With RS-DDH, we obtain for Li2MnSnSe4 (I-4, No. 82) (-3% biaxial strain in the (001) plane) a largest single-site spin moment (m_max) of 4.501 Bohr magnetons.
Calculations on BaNiZnF6 (P312, No. 149) with WC yield a largest single-site spin moment (m_max) of 1.661 Bohr magnetons.
With HSE, we obtain for Ni2PdO4 (Cmmm, No. 65) a largest single-site spin moment (m_max) of 1.726 Bohr magnetons.
With GGA-PBEsol, we obtain for SrCuCl4 (I4/mcm, No. 140) (remark: not the ground state) a largest single-site spin moment (m_max) of 0.499 Bohr magnetons.
With r²SCAN+rVV10, we obtain for NiPtF6 (R-3, No. 148) (+1.5% biaxial strain in the (10-10) plane, other dimensions held) a largest single-site spin moment (m_max) of 1.735 Bohr magnetons, an E(ε) − E(0) of 2.415 meV per atom and a ⟨σ_∥⟩ (tension positive) of 2.159 GPa.
Calculations on MnCr2Se4 (P-1, No. 2) (-3% biaxial strain in the (001) plane) with WC yield a largest single-site spin moment (m_max) of 3.700 Bohr magnetons.
With HSE, we obtain for MoVTe4 (P-6m2, No. 187) (-4.5% uniaxial strain along [1-100]) a largest single-site spin moment (m_max) of 1.428 Bohr magnetons.
With r²SCAN+SOC, we obtain for BaIrF6 (R-3m, No. 166) a largest single-site spin moment (m_max) of 0.382 Bohr magnetons and a maximum magnitude of the site-projected orbital moment of 0.569 Bohr magnetons.
Calculations on Mn2RuC6As6 (P-31m, No. 162) with GGA-PBEsol (remark: doubtful: two programs disagree under PBEsol) yield a largest single-site spin moment (m_max) of 3.951 Bohr magnetons.
With optB88-vdW+U, we obtain for MnPtSe4 (P-1) a largest single-site spin moment (m_max) of 3.867 Bohr magnetons.
With r²SCAN+SOC, we obtain for MgFeO4 (Pnc2, No. 30) a largest single-site spin moment (m_max) of 2.248 Bohr magnetons and a maximum magnitude of the site-projected orbital moment of 0.002 Bohr magnetons.
Calculations on rhombohedral LaCrO3 with SCAN+rVV10 (remark: not the ground state) yield a largest single-site spin moment (m_max) of 2.757 Bohr magnetons. Measurements on LaCrO3 (Pnma) find an ordered moment of 2.45 μB (for Cr, 4.2 K).
With r²SCANh, we obtain for FeCl4 (Cmmm) a largest single-site spin moment (m_max) of 2.100 Bohr magnetons.
Calculations on CaReF6 (R-3m, No. 166) (on the lattice of SrReF6) with LDA+SOC yield a largest single-site spin moment (m_max) of 2.272 Bohr magnetons and a maximum magnitude of the site-projected orbital moment of 0.204 Bohr magnetons.
With r²SCAN, we obtain for Ba2LaRuO6 (R-3, No. 148) (remark: not the ground state; doubtful: differences from other cells or methods may come from unequal k-meshes, smearings or other settings) a largest single-site spin moment (m_max) of 1.631 Bohr magnetons. Experimentally, Ba2LaRuO6 (P-1) has an ordered moment of 1.96 μB (powder, for Ru, neutron diffraction).
With OFR2, we obtain for HoCo3B2 (P6/mmm, No. 191) (+3% uniaxial strain along [11-20]) a largest single-site spin moment (m_max) of 3.759 Bohr magnetons. As measured, unstrained HoCo3B2 (phase not stated) has an ordered moment of 5.08 μB (for Ho, 4.5 K, neutron diffraction).
Calculations on V3S2Se3Te (Cm) with HISS yield a largest single-site spin moment (m_max) of 1.497 Bohr magnetons.
With GGA-PBEsol, we obtain for Ba3NiO4 (R-3c, No. 167) (+2.4% uniaxial strain along [11-20], other dimensions held) a largest single-site spin moment (m_max) of 1.239 Bohr magnetons and a uniaxial stress (tension positive) of 3.149 GPa.
Calculations on PbRuTeO6 (P312, No. 149) (-1% biaxial strain in the (0001) plane) with LAK yield a largest single-site spin moment (m_max) of 1.485 Bohr magnetons.
With HSE06+SOC, we obtain for Cs2PuBr3Cl3 (P1, No. 1) a largest single-site spin moment (m_max) of 3.676 Bohr magnetons and a maximum magnitude of the site-projected orbital moment of 4.152 Bohr magnetons.
Calculations on MgV2Te4 (C2/m, No. 12) with HSE yield a largest single-site spin moment (m_max) of 2.252 Bohr magnetons.
With r²SCAN, we obtain for CsNdS2 (P63/mmc, No. 194) (-3% biaxial strain in the (0001) plane) a largest single-site spin moment (m_max) of 2.998 Bohr magnetons, an E(ε) − E(0) of 15.47 meV per atom and a ⟨σ_∥⟩ (tension positive) of -2.744 GPa.
With HSE, we obtain for MoF2Cl2 (P2/c, No. 13) (at 4.5 GPa) (remark: doubtful: differences from other cells or methods may come from unequal k-meshes, smearings or other settings) a largest single-site spin moment (m_max) of 1.193 Bohr magnetons.
Calculations on Ni2CuAgC8N8 (Amm2, No. 38) with r²SCAN+rVV10 yield a largest single-site spin moment (m_max) of 0.714 Bohr magnetons.
Calculations on Cs2VMnF6 (Fm-3m, No. 225) (on the lattice of Rb2VMnF6) with r²SCAN yield a largest single-site spin moment (m_max) of 4.409 Bohr magnetons.
With r²SCAN, we obtain for Ni2Cl5F3 (Cm, No. 8) (on the lattice of Pd2Cl5F3) a largest single-site spin moment (m_max) of 1.531 Bohr magnetons.
Calculations on V6CuAu (Pm-3) with LDA+SOC yield a largest single-site spin moment (m_max) of 0.002 Bohr magnetons.
Calculations on ZnRhF6 (R-3) (+2.4% biaxial strain in the (0001) plane) with r²SCAN+rVV10 yield a largest single-site spin moment (m_max) of 0.641 Bohr magnetons.
With PBEsol+U, we obtain for ZnFeP2O7 (P1, No. 1) a largest single-site spin moment (m_max) of 3.765 Bohr magnetons.
Calculations on Fr2Mn2BrCl5 (Amm2, No. 38) (+2.4% uniaxial strain along [100], other dimensions held) with r²SCAN+rVV10 (remark: not the ground state) yield a largest single-site spin moment (m_max) of 4.557 Bohr magnetons, an E(ε) − E(0) of 2.792 meV per atom and a uniaxial stress (tension positive) of 1.230 GPa.
Calculations on Ca2NiPd (Fm-3m, No. 225) (on the lattice of Ca2PtPd) with HSE (remark: doubtful) yield a largest single-site spin moment (m_max) of 0.611 Bohr magnetons.
With HSE, we obtain for TaIrCoAl (R3m, No. 160) a largest single-site spin moment (m_max) of 1.841 Bohr magnetons.